crystal & space group & system & measured & theory & result \\
\hline
Ce₃Si & Pm-3m & - & - & r2SCAN & net magnetic moment μ 0.89 μB/atom \\
4Hb-TaSe2 & P63/mmc & - & volume 21.67 Å³/atom (diffraction) & PBE & volume 23.9 Å³/atom \\
Hg₂CdF₄ & P4/nmm & - & - & r2SCAN & calculated electronic band gap 1.74 eV \\
NbFe3Al6 & P4mm & - & - & r2SCAN & maximum local magnetic moment 0.82 μ_B; magnetization 0.00 T; absolute DOS spin polarization at EF 7 % \\
Th₃Rh₂HgPb₃ & P6₃mc & no spin & - & r2SCAN & volume 27.2 Å³/atom \\
TlIn₃Se₄ & P4/nbm & - & - & PBEsol & calculated electronic band gap 0.00 eV \\
GaOs2O6 & P21/c & - & - & r2SCAN & volume 10.5 Å³/atom \\
ordered Hf₀.₅Zr₀.₅Fe₂ & F-43m & - & - & PBE & maximum local magnetic moment 1.89 μ_B; magnetization 0.84 T; absolute DOS spin polarization at EF 2 %; FM stabilisation energy against the most favourable competing order 78 meV per magnetic atom \\
LaLuO3 & Pnma & - & - & PBE & net magnetic moment μ 0.00 μB/atom \\
Sr₂AuAs & P2₁/m & - & - & the RPA on formation and cohesion (on PBEsol's orbitals) & RPA cohesive energy 3.32 eV atom⁻¹ \\
MgFeF₆ & Cmmm & - & - & r²SCAN+U & maximum local magnetic moment 3.28 μ_B; magnetization 0.00 T; FM stabilisation energy against the most favourable competing order -12.5 meV per magnetic atom \\
Hf₂Ga₃ & Fdd2 & - & - & r2SCAN & mass density 10.83 g/cm³; formation energy with respect to competing phases -18 meV per atom; crystal binding energy relative to isolated atoms 4.81 eV atom⁻¹; D(EF) 0.42 per eV per atom \\
Mg3CdS4 & I-42m & - & - & HSEsol & net magnetic moment μ 0.00 μB/atom \\
B19 Ti₂NiCu & Pmm2 & - & - & r2SCAN & volume 13.7 Å³/atom \\
BaVO3 & P63/mmc & - & - & r²SCAN+U & net magnetic moment μ 0.00 μB/atom \\
lithium metaborate (LiBO₂) & Pna2₁ & - & - & r²SCAN, quasi-harmonic to first order & direction-averaged linear expansion coefficient αL(300 K) computed with the r2SCAN functional 6.9 10⁻⁶/K; mean αL (r²SCAN, 300–1000 K) 10.4 10⁻⁶/K; mode-averaged Grüneisen parameter at room temperature calculated with the r²SCAN functional 1.08; (∂P/∂T)_V at room temperature (r2SCAN) 3.33 MPa/K \\